First-principles data

When the Fe-Co-Pt compound FeCoPt₂ in F4̄3m, no. 216 is calculated with PET-OMat-S (machine-learned potential), the volume is 14.1 Å3/atom. When Ca₂Mg₄PBi₃ in P3m1, no. 156 is calculated with PET-OMAD-S (machine-learned potential), the volume is 27.2 Å3/atom. When In₂BAl₂As₅ in R3m, no. 160 is calculated with PET-MAD-S 1.6 (machine-learned potential), the E_form is -0.23 eV/atom. When Ni3Cu5 in P2/m (-1.5% biaxial strain in the (010) plane) is calculated with EAM (force field), the E(ε) − E(0) is 4.796 meV per atom and the mean in-plane stress σ_∥ (positive = tensile) is -4.484 GPa. We ran PET-OMAD-S (machine-learned potential) on InGaAsBi in Pmm2, no. 25 (remark: without LO-TO splitting) and found that its highest optical phonon frequency at Γ is 209 1/cm. We ran r2SCAN on indium(I) iodide in Cmcm, no. 63 (at a pressure of 1.5 GPa) and found that its melting point is 649.3 K. As measured, InI (Cmcm) at ambient pressure has a melting point of 637.5 K (CRC Handbook value). We ran r2SCAN on Ga2Al2PAs3 in P-4m2 (+1% biaxial strain in the (001) plane) and found that its a is 4.019 Å, its lattice parameter c is 11.12 Å, its mass density is 4.154 g/cc, its mean nearest-neighbour distance is 2.436 Å, its shortest bond length from Al to its first coordination sphere is 2.405 Å and its d_max from Al to its first coordination shell is 2.454 Å. We ran RPBE on cubic perovskite barium titanate ((001)-plane biaxial strain: -1.6%) and found that its calculated bandgap energy is 1.77 eV. Experimentally, unstrained BaTiO3 (Pm-3m) has a band gap of 3.41 eV (thermal gap from high-temperature equilibrium conductivity (above 600 C), conductivity minimum vs PO2). We ran HSE06@PBE on a sheet of NbS₂Cl₂ (in the unit cell of NbS₂Br₂) and found that its calculated E_g (direct) is 2.542 eV. We ran HSE06@PBE on indium gallium aluminum nitride (InGa₃Al₂N₆) in Cm, no. 8 ((001)-plane biaxial strain: -1.5%) and found that its calculated bandgap energy is 2.83 eV. We ran r2SCAN on silver and found that its bulk elastic modulus is 103 GPa. Experimentally, it has a bulk modulus of 101 GPa. We ran PBEsol on the Cd-Tl compound Cd₃Tl in R3̄m, no. 166 and found that its volume is 23.1 Å3/atom. We ran LDA on Ba2FeNbO6 in Fm-3m and found that its net magnetic moment μ is 0.49 μ_B/atom. When 2H β-gallium selenide is calculated with r2SCAN+D3(BJ) (remark: without LO-TO splitting), the highest optical phonon frequency at Γ is 318 1/cm. Measurements on it find a highest zone-centre phonon of 306.4 cm⁻¹ (hexagonal layered (beta), single crystal, Raman scattering). We ran PBEsol on the La-Al compound LaAl₆ in P4/nbm, no. 125 and found that its E_form is -0.20 eV/atom. We ran GW (G0W0 from LDA) on zinc-blende silicon carbide (-1% uniaxial deformation along [001]) and found that its calculated bandgap energy is 2.15 eV. When unstrained SiC (3C, F-43m) is measured, the band gap is 2.23 eV. We ran LDA on Ta₂CSi in Pmmn, no. 59 (at a pressure of 3 GPa) and found that its volume is 13.5 Å3/atom. We ran PBE on In3ScAl2N6 in Cm and found that its orientationally averaged effective hole mass (harmonic average) is 1.375 m_0. We ran PBE on lead titanate in R3m, no. 160 (in the unit cell of BaTiO₃) (remark: without LO-TO splitting) and found that its highest optical phonon frequency at Γ is 563 1/cm. As measured, unstrained PbTiO3 (tetragonal perovskite, P4mm) has a highest zone-centre phonon of 626.8 cm⁻¹ (ceramic, 300 K, unpolarised Raman). When a sheet of indium(I) chloride is calculated with GLLB-SC, the calculated E_g (direct) is 4.713 eV. We ran rVV10 on Sn2SSe2Te in P3m1 and found that its E_form is -0.15 eV/atom. We ran PET-OMat-S (machine-learned potential) on MnB2 in P6/mmm (+1.5% biaxial strain in the (0001) plane) and found that its volume is 7.7 Å3/atom. In the lab, unstrained MnB2 (P6/mmm) shows a volume of 7.93 Å³/atom (diffraction). We ran r2SCAN on LaYO3 in P3m1 (+3% biaxial strain in the (10-10) plane) and found that its effective mass of electrons is 1.03 m_0. We ran PBEsol on Zn₂SeTe in P6̄m2, no. 187 and found that its DOS near E_F (about ±0.2 eV) is 0.230 states/eV per atom and its mean Fermi speed is 5.643 10⁵ m/s. When gallium vanadium sulfide (GaVS₄) in Cmmm, no. 65 (at a pressure of 3 GPa) is calculated with PBEsol (remark: doubtful), the DOS near E_F (about ±0.2 eV) is 0.393 states/eV per atom. When AuHg in P63/mmc is calculated with PET-OMAD-S (machine-learned potential), the C11 is 79.47 GPa, the C12 is 80.51 GPa, the C13 is 67.75 GPa, the C33 is 186.5 GPa and the C44 is 22.24 GPa. When rubidium bismuth selenide (RbBiSe₂) in R3̄m, no. 166 is calculated with SCAN, the calculated E_g (direct) is 1.625 eV. We ran PBE on B₆AlP₇ in R3m, no. 160 and found that its E_form is -0.32 eV/atom. When InAl2AsSb2 in Cm is calculated with LDA (remark: without LO-TO splitting), the highest optical phonon frequency at Γ is 344 1/cm. When nickel gallium antimonide (Ni₂GaSb) in Pmn2₁, no. 31 is calculated with LDA, the calculated bandgap energy is 0.00 eV. We ran PBEsol on lead zirconate in Pm3̄m, no. 221 (at a pressure of 5 GPa) and found that its softest optical mode frequency at q = 0 (negative if unstable) is -141.2 1/cm. When a sheet of Ga₃N₃H₂ is calculated with PBE, the orientationally averaged effective hole mass (harmonic average) is 1.404 m_0.